Computed values

At the TPSS level, Sb_Te (site 2 of 4) in SnGe4STe4 in Cm (1 in every 12 substituted) shows a theoretical maximum bandgap in the neighbourhood of the Fermi energy of 0.429 eV and a theoretical electronic gap between occupied and empty levels of 0.000 eV.
According to r2SCAN, GeSi2 in Cm has a theoretical maximum bandgap in the neighbourhood of the Fermi energy of 0.589 eV and a theoretical electronic gap between occupied and empty levels of 0.589 eV.
According to PBE0@PBE, Nb_Hf in anatase HfO2 in I4_1/amd (biaxial ε_∥ = -0.5% on (001), doping level 1/10) has a theoretical maximum bandgap in the neighbourhood of the Fermi energy of 4.462 eV, a theoretical electronic gap between occupied and empty levels of 2.331 eV, a cell spin magnetic moment of 1 Bohr magnetons and a largest atomic spin magnetic moment of 0.648 Bohr magnetons. Experimentally, undoped HfO2 (phase not stated) has a band gap of 5.8 eV (approximate).
At the LDA level, ordered Mg0.4Zn0.6O in Imm2 shows a theoretical maximum bandgap in the neighbourhood of the Fermi energy of 1.567 eV and a theoretical electronic gap between occupied and empty levels of 1.567 eV. In experiments on Mg0.4Zn0.6O (alloy, wurtzite, P63mc), the optical gap is 4.35 eV (film, 298 K, approximate, excitonic absorption edge, barrier layers, optical transmittance).
At the PBE+D3(BJ) level, neutral Ga_Ag (site 2 of 2) in Ag2InGaO4 in P2/m (32-atom supercell) (remark: doubtful) shows a theoretical maximum bandgap in the neighbourhood of the Fermi energy of 0.901 eV and a theoretical electronic gap between occupied and empty levels of 0.901 eV.
At the PBEsol level, neutral v_Ge in MgGeO3 in R32 (40-atom supercell) shows a theoretical maximum bandgap in the neighbourhood of the Fermi energy of 2.989 eV and a theoretical electronic gap between occupied and empty levels of 0.000 eV. In experiments on undoped MgGeO3 (Pbca), the optical gap is 5.68 eV (polycrystal, 295 K, diffuse reflectance).
At the RPBE level, InGa3Al2N6 in Cm shows a theoretical maximum bandgap in the neighbourhood of the Fermi energy of 1.810 eV and a theoretical electronic gap between occupied and empty levels of 1.810 eV.
According to LDA, neutral Ta_P in TaNbP2O10 in P4mm (28-atom supercell) has a theoretical maximum bandgap in the neighbourhood of the Fermi energy of 3.034 eV and a theoretical electronic gap between occupied and empty levels of 3.034 eV.
At the revPBE level, Sb_Se in MoSSe in P-6m2 (biaxial ε_∥ = +2% on (0001), doping level 1/8) (remark: doubtful: the moment doesn't fit the electron count, so bands are partly filled on this k-mesh) shows a theoretical maximum bandgap in the neighbourhood of the Fermi energy of 0.282 eV and a theoretical electronic gap between occupied and empty levels of 0.000 eV. As measured, MoSSe (P3m1) has a band gap of 1.96 eV (film, 1 layer, 13 K, scanning tunnelling spectroscopy).
According to PBEsol+D3(BJ), wurtzite MgS has a theoretical maximum bandgap in the neighbourhood of the Fermi energy of 3.324 eV and a theoretical electronic gap between occupied and empty levels of 3.324 eV.
According to HSE06@PBE, Ga_Al in AlBN2 in R3m (1 in every 7 substituted) has a theoretical maximum bandgap in the neighbourhood of the Fermi energy of 4.514 eV and a theoretical electronic gap between occupied and empty levels of 4.514 eV.
At the PBE+D3(BJ) level, As_Se in a sheet of GeSe (biaxially strained in plane by -1%, doped at 1 in 16) shows a theoretical maximum bandgap in the neighbourhood of the Fermi energy of 1.389 eV and a theoretical electronic gap between occupied and empty levels of 0.451 eV.
According to PBEsol, neutral v_Al in GaAlO3 in R3c (40-atom supercell) has a theoretical maximum bandgap in the neighbourhood of the Fermi energy of 3.611 eV and a theoretical electronic gap between occupied and empty levels of 0.000 eV. As measured, GaAlO3 (alloy, R-3c) has a band gap of 6.45 eV (film, XPS energy-loss onset).
At the PBE+D3(BJ) level, ordered Ge0.5Si0.5O2 in C2 shows a theoretical maximum bandgap in the neighbourhood of the Fermi energy of 4.266 eV and a theoretical electronic gap between occupied and empty levels of 4.266 eV.
At the mBJ level, In2AlN3 in P3m1 shows a theoretical maximum bandgap in the neighbourhood of the Fermi energy of 1.273 eV and a theoretical electronic gap between occupied and empty levels of 1.273 eV.
According to rev-vdW-DF2, P substituting for Te in MoSeTe in P63mc (1 in 8) (remark: doubtful: the moment doesn't fit the electron count, so bands are partly filled on this k-mesh) has a theoretical maximum bandgap in the neighbourhood of the Fermi energy of 0.335 eV and a theoretical electronic gap between occupied and empty levels of 0.000 eV.
At the HSE06+D3(BJ)-ATM level, K6Si2O7 in P21/c shows a theoretical maximum bandgap in the neighbourhood of the Fermi energy of 5.254 eV and a theoretical electronic gap between occupied and empty levels of 5.254 eV.
At the r2SCAN level, neutral v_Li in Li2MgMn3O8 in R-3m (56-atom supercell) shows a theoretical maximum bandgap in the neighbourhood of the Fermi energy of 1.818 eV and a theoretical electronic gap between occupied and empty levels of 0.000 eV.
At the HSE06@PBE level, GeHf5N8 in Pm shows a theoretical maximum bandgap in the neighbourhood of the Fermi energy of 2.444 eV and a theoretical electronic gap between occupied and empty levels of 2.444 eV.
According to rVV10, Al_Si (site 2 of 7) in Ge5Si7 in Cm (doped with 7.14% aluminum) has a theoretical maximum bandgap in the neighbourhood of the Fermi energy of 0.394 eV and a theoretical electronic gap between occupied and empty levels of 0.000 eV.
At the r2SCAN+rVV10 level, As_S (site 1 of 2) in WSeS in C2/m (1 in every 8 substituted) shows a theoretical maximum bandgap in the neighbourhood of the Fermi energy of 0.734 eV and a theoretical electronic gap between occupied and empty levels of 0.000 eV. Measurements on WSeS (P3m1) find an optical gap of 1.9 eV (film, 1 layer, 0 K, photoluminescence).
According to HSE06@PBE, ordered Hf0.5Zr0.5S2 in P-3m1 has a theoretical maximum bandgap in the neighbourhood of the Fermi energy of 1.635 eV and a theoretical electronic gap between occupied and empty levels of 1.635 eV.
At the PBE0 level, SiC in P3m1 shows a theoretical maximum bandgap in the neighbourhood of the Fermi energy of 3.431 eV and a theoretical electronic gap between occupied and empty levels of 3.431 eV. In experiments on SiC (4H, P63mc), the band gap is 3.23 eV (approximate).
According to revPBE, K_Na (site 2 of 2) in Na2PS3 in C2/m (1 in every 12 substituted) has a theoretical maximum bandgap in the neighbourhood of the Fermi energy of 2.870 eV and a theoretical electronic gap between occupied and empty levels of 2.870 eV.